First-principles data

SevenNet-0 (machine-learned potential) run on Pd3Ni3Ge2Si (space group P-62m), (10-10) surface, 16.1 Å film finished: specific surface energy = 1.20 J m⁻²
AM05 run on CdSe (space group #225) finished: theoretical ε(lowest unoccupied) − ε(highest occupied) = 0.000 eV
DFT-HSE06 run on Ga₂Au₅Ge₂ (space group #12) (remark: doubtful: it includes the strain energy of another functional's geometry) finished: ΔEf = -0.01 eV/atom
DFT-r2SCAN run on GaFe₃Si₂ (space group #191), neutral Ga-on-Si antisite, 36-atom cell, from the pure elements finished: formation enthalpy = 0.29 eV
G0W0+BSE run on Na₂KP (space group #59), (100) surface, 4.9 Å film finished: lowest direct exciton binding energy = 0.552 eV, lowest optically allowed excitonic transition energy = 0.944 eV
SevenNet-l3i5 (machine-learned potential) run on Al₃CuCa₂ (space group #194) (remark: without LO-TO splitting) finished: highest phonon wavenumber at q = 0 (without LO–TO splitting) = 279 cm^-1
MS2 run on MgSrBaS₂I₂ (space group #107) finished: ΔEf = -1.96 eV/atom
DFT-HSE06 run on ordered Mg₀.₂Cd₀.₂Hg₀.₆Te (space group #44), (010) surface, 9.2 Å film finished: theoretical Eg^dir = 1.639 eV
DFT-PBEsol run on FeCoScGe₂ (space group #119), Fe-site Ni, 1 in 5 finished: N(E) within ~0.4 eV of EF = 0.740 states/eV per atom
DFT-HSE06 run on ordered Cd₀.₁₂₅Hg₀.₅Zn₀.₃₇₅Te (space group #8), Hg-site Ga (site 1 of 4), 1 in 12 finished: theoretical largest spacing between adjacent energy levels near the Fermi level = 0.203 eV, theoretical ε(lowest unoccupied) − ε(highest occupied) = 0.000 eV
DFT-PBEsol run on beta-OsP4 (space group P-1), (001) surface, 11.7 Å film finished: valence band maximum below the vacuum level = 5.07 eV
DFT-PBEsol run on In₇Au₂Ba₃ (space group #166) finished: B0 = 48 GPa
DFT-PBEsol run on Cu₅Au₆ (space group #71) finished: ΔEf = -0.01 eV/atom
PET-MAD-S 1.6 (machine-learned potential) run on Ga₂Ca₂Sr (space group #139) finished: B0 = 32 GPa
BEEF-vdW run on Ni₆Pd₅Mn (space group #25) finished: N(E) within ~0.4 eV of EF = 1.418 states/eV per atom, spin polarization near EF = -47.26 %, largest single-site spin moment (m_max) = 3.382 Bohr magnetons
DFT-HSE06 run on Ni₆Pd₂N (space group #225), (111) surface, 4.2 Å film finished: workfunction = 5.06 eV
HISS run on TiRh4Al5 (space group P4/mmm), (110) surface, 6.3 Å film (remark: doubtful: it includes the strain energy of another functional's geometry) finished: specific surface energy = 2.18 J m⁻²
HSE06+D3 run on Sn₃S₄Se₂ (space group #146) finished: theoretical Eg^dir = 2.188 eV
DFT-r2SCAN run on Fe₂O₃ (space group #167), O-site F, 16.7% F (remark: doubtful: the cells may be in different spin or electronic states, so their differences needn't come from the stated change) finished: net spin magnetisation per cell = 19 Bohr magnetons
HSE12 run on InAlTe3 (space group R3m) finished: theoretical E_gap = 0.00 eV
DFT-HSE06 run on NaTePO₅ (space group #2), O-site S (site 5 of 5), 1 in 20 finished: theoretical largest spacing between adjacent energy levels near the Fermi level = 4.532 eV, theoretical ε(lowest unoccupied) − ε(highest occupied) = 4.532 eV [measured: undoped NaTePO5 (P-1): band gap = 3.83 eV (powder, 298 K, UV-vis-NIR diffuse reflectance)]
SOGGA run on PdRb₂H₄ (space group #139), (100) surface, 6.0 Å film finished: CBM depth below vacuum = 1.49 eV
HSE03 run on monoclinic double perovskite NbScSr₂O₆, (010) surface, 5.7 Å film finished: CBM depth below vacuum = 1.37 eV
DFT-PBEsol run on Pt₃CoFe₂ (space group #123) finished: N(E) within ~0.4 eV of EF = 0.924 states/eV per atom, spin polarization near EF = -39.98 %, largest single-site spin moment (m_max) = 2.851 Bohr magnetons
DFT-HSE06 run on AgAl (space group P4/mmm), (100) surface, 10.0 Å film (remark: doubtful: it includes the strain energy of another functional's geometry) finished: specific surface energy = 0.91 J m⁻²
rev-vdW-DF2 run on Sr₅Ge₂Sb (space group #69) finished: N(E) within ~0.4 eV of EF = 0.341 states/eV per atom
DFT-PBEsol run on Ga₂ZnIr₃Mg₃ (space group #189) finished: N(E) within ~0.4 eV of EF = 0.299 states/eV per atom
DFT-HSE06 run on ReRb₂FCl₅ (space group #107), Cl-site Br (site 1 of 2), 1 in 20 finished: theoretical largest spacing between adjacent energy levels near the Fermi level = 2.807 eV, theoretical ε(lowest unoccupied) − ε(highest occupied) = 2.807 eV, net spin magnetisation per cell = 12 Bohr magnetons, largest single-site spin moment (m_max) = 1.662 Bohr magnetons
DFT-HSE06 run on rock-salt InAs (space group Fm-3m) (remark: doubtful) finished: N(E) within ~0.4 eV of EF = 0.376 states/eV per atom
PET-MAD-S 1.6 (machine-learned potential) run on InZnZr₂ (space group #123) finished: atomic volume = 20.1 Å³/atom
r2SCAN+rVV10 run on Al₂Ag₃Ni₂Cu (space group #25) finished: N(E) within ~0.4 eV of EF = 0.407 states/eV per atom
DFT-r2SCAN run on CdKFCl₂ (space group #11), neutral H interstitial defect, 30-atom cell finished: largest host-atom relaxation distance = 2.100 Å